Computed values

| Compound | Space group | Theory | Result | lab value |
|---|---|---|---|---|
| C₁₈H₁₀Cl₂N₂O₄ | P2₁/c, No. 14 | r2SCAN+D3(BJ) | V/N 10.0 Å3/atom | volume 10.73 Å³/atom (300 K, diffraction) |
| CrSCl | Pmmn, No. 59 | PBEsol+SOC | magnetic moment 1.00 Bohr magnetons per atom | - |